Computed values

Within r2SCAN meta-GGA, monoclinic Cs2LuYSi2S8 [P2_1] is found to have a density of 3.71 g/cm³, an energy above competing phases of 1 meV/atom and a cohesive energy of 4.70 eV/atom.

Within r²SCAN+U+rVV10, Cu13O7 [C2/m] is found to have an energy of formation of -0.54 eV per atom.

Hf9C8O2 [R-3m] was studied in r²SCAN+rVV10, where its energy of formation equals -1.50 eV per atom.

The (111) surface of LiMgMnIn12Al2As16 [Fmm2] was studied in r²SCAN+rVV10, where its surface energy equals 0.73 J/m².

A (101) slab of orthorhombic ScPdSi [Pnma] was studied in r2SCAN meta-GGA, where its surface energy equals 1.45 J/m².

monoclinic K3Gd3O5NH [C2/m] was studied in HSE06 hybrid DFT, where its volume equals 15.9 Å³ per atom.

cubic NaCr2O4 [Fd-3m] was studied in r2SCAN meta-GGA, where its energy of formation equals -2.19 eV per atom.

Within HSE06 hybrid DFT, triclinic Ca5La6PdGa18O6S36 [P1] is found to have a calculated band gap of 2.28 eV.

CaMg2Zr3N6 [P-3m1] was studied in r2SCAN meta-GGA, where its binding energy of a hydrogen-like donor equals 2.7 meV, its orbital radius of a hydrogen-like donor equals 51.8 Å and its static permittivity that screens a point charge equals 51.1.

Within r²SCAN+rVV10, a (130) slab of orthorhombic Lu3Ru2In [Cmcm] is found to have a surface energy of 1.69 J/m².

monoclinic CdZn3I6 [P2_1/m] was studied in r²SCAN+rVV10, where its energy of formation equals -0.56 eV per atom.

Within the study of a defect (r²SCAN, against HSE06's band edges), hydrogen at an interstitial site in monoclinic Ba2As7Br [P2_1/m] is found to have a defect's formation energy in mid-gap, under the growth that favours it of 1.47 eV and a formation energy of interstitial H⁺ at the valence-band top of 0.77 eV.

Within r2SCAN meta-GGA, TbIrSi [Pnma] is found to have an energy of formation of -1.14 eV per atom.

orthorhombic titanium disilicide [Immm] was studied in r2SCAN meta-GGA, where its energy of formation equals -0.35 eV per atom. As measured, TiSi2 (Fddd) has a formation enthalpy of -170.9 kJ/mol (powder, high-temperature calorimetry).

Within r2SCAN meta-GGA, monoclinic Ca3BiI3 [P2_1/m] is found to have an electronic permittivity by r2SCAN of 4.95.

Within scattering in proportion to the density of states in r²SCAN with spin-orbit coupling, cubic TaNb3Fe4Ru4Al4 [P-43m] (temperature: 300) is found to have a Seebeck coefficient without doping at 300 K, with scattering in proportion to the density of states of -276 μV/K.

Within r²SCAN+rVV10, monoclinic silver tetrachlorogallate [P2_1/c] is found to have a volume of 25.2 Å³ per atom.

tetragonal Na2MgGeTe4 [I-42m] was studied in r²SCAN+rVV10, where its net moment equals 0.00 μB per atom.

rhombohedral PdHf8Ge4Te8 [R-3m] was studied in r2SCAN meta-GGA, where its mean linear thermal expansion at 300 K in the full quasi-harmonic approximation by r2SCAN equals 12.4 10⁻⁶/K and its share of the positive part of the expansion at 300 K that modes with a negative Grüneisen parameter cancel, by r2SCAN equals 0.00 %.

Within HSE06 hybrid DFT, tetragonal Ag15CuBe8Ge8O32 [I-4] is found to have an energy of formation of -1.37 eV per atom.

KNaZn2H2Te2 [P21/m] was studied in r²SCAN+rVV10, where its shear modulus equals 10.6 GPa and its Young's modulus equals 25.9 GPa.

A (011) slab of orthorhombic Cu3BS3 [Pnma] was studied in r²SCAN+rVV10 (remark: perhaps lowered by a distortion), where its surface energy equals 0.45 J/m².

Mg4Ag3Tl [P4/mmm] was studied in r2SCAN meta-GGA, where its volume equals 19.5 Å³ per atom.

Within r²SCAN+rVV10, the (211) surface of RhPdIn2 [Fm-3m] is found to have a surface energy of 1.45 J/m².

Within r2SCAN meta-GGA, the (110) surface of Ga4Al12SiAs15 [I-43m] is found to have an adsorption energy of whole NH3 in r2SCAN of -1.56 eV.

Within r2SCAN meta-GGA, tetragonal RuTa2O6 [P4_2/mnm] is found to have a volume of 11.5 Å³ per atom.

Hydrogen at an interstitial site in tetragonal Mg2SiSb2Te [I-4m2] was studied in r²SCAN+rVV10, where its binding energy of one added H atom equals -0.58 eV, its volume that one added H atom takes up equals 5.7 Å³ and its change of the cell's net moment with one H atom added equals 0.00 μB.

Within r2SCAN meta-GGA, trigonal Lu2O2(CN2) [P-3m1] is found to have a calculated least direct gap of 4.29 eV.

orthorhombic Ca5YGe3 [Imm2] (compare: mixture) was studied in PBEsol against the same mixture relaxed again, where its energy in PBEsol above the mixture of its competing phases equals 72 meV per atom.

Within HSE06 hybrid DFT, CsIr(SO4)2 [P-3] is found to have a calculated band gap of 4.38 eV.

InAlN2 [Pna21] was studied in HSE06 hybrid DFT, where its calculated band gap equals 2.78 eV. Experiment gives Al0.5In0.5N (alloy, wurtzite, P63mc) an optical gap of 2.56 eV (film, sputtered on sapphire, degenerate n-type 10^20-10^21 cm-3, Burstein-Moss shifted).

Within r2SCAN meta-GGA, a (130) slab of orthorhombic YSc2O4 [Cmcm] is found to have a work function of 2.64 eV.